First-principles data

r2SCAN meta-GGA predicts that MgAg$_{2}$(0 0 1) in No. 63 (d$_{slab}$ = 7.1 Å) has a DOS near E$_{F}$ (about ±0.2 eV) of 0.349 states/eV per atom.

DFT (PBEsol) predicts that Mg$_{2}$SnGeO$_{6}$ in No. 8 has a theoretical energy gap of 0.40 eV.

SevenNet-0 (machine-learned potential) gives the (010) surface of Si2N2O in Cmc21 (8.3 Å film) a surface energy σ of 2.12 J/m².

SevenNet-l3i5 (machine-learned potential) gives CrMnAs2 in Pmc21 an E$_{form}$ of -0.27 eV atom⁻¹.

DFT (PBE) predicts that TaAs(1 0 0) in No. 109 (d$_{slab}$ = 6.9 Å) has an ionization potential of 4.79 eV.

PET-OMat-S (machine-learned potential) predicts that AuGaTe$_{2}$(11$\bar{2}$0) in No. 160 (d$_{slab}$ = 6.8 Å) has a surface energy σ of 0.13 J/m².

HSE06@PBE gives a (10$\bar{1}$0) surface slab of ZnS (t ≈ 13 Å, outermost S atoms replaced with Se) a theoretical energy gap of 2.72 eV.

r²SCAN+rVV10 predicts that a substitutional N impurity at the O site (N$_\text{O}$) in HAlO$_{2}$ in No. 205 (site fraction 1/16) (remark: doubtful: it includes the strain energy of another functional's geometry) has an energy of substitution of 5.35 eV.

PET-MAD-S 1.6 (machine-learned potential) gives Ru2CSi in P21 a V/N of 12.0 A^3/atom.

DFT (PBEsol) predicts that GaAlSb$_{2}$(11$\bar{2}$0) in No. 160 (d$_{slab}$ = 4.3 Å) has an average nearest-neighbor distance of 2.613 Å, a slab thickness d between the centres of the outermost atoms of 2.790 Å and a closest atom–atom distance of 2.601 Å.

MACE-MPA-0 (machine-learned potential) gives Ba$_{2}$ZrTiO$_{6}$ in No. 225 a V/N of 14.2 A^3/atom.

DFT-LDA predicts that a 2D form of Ni$_{2}$P$_{2}$S$_{3}$Te$_{3}$ in No. 8 (layer count 2) has a DOS near E$_{F}$ (about ±0.2 eV) of 0.410 states/eV per atom.

DFT (PBE) predicts that Y$_{3}$ScCu$_{4}$ in No. 229 has an a-axis lattice constant of 6.860 Å.

DFT (PBE) predicts that fluorite-type Al$_{2}$Cu has a V/N of 16.1 A^3/atom. In experiments on Al2Cu (I4/mcm), the volume is 14.96 Å³/atom (diffraction).

PW91 gives KAgIn$_{2}$Se$_{4}$ in No. 82 (remark: doubtful) a directional harmonic mean hole mass ⟨1/m$_{h}$*⟩⁻¹ of 2.814 mₑ.

DFT (PBEsol) predicts that the (010) surface of InSc2BN4 in Cm (3.4 Å film) has an average nearest-neighbor distance of 1.742 Å, a slab thickness d between the centres of the outermost atoms of 3.267 Å and a closest atom–atom distance of 1.461 Å.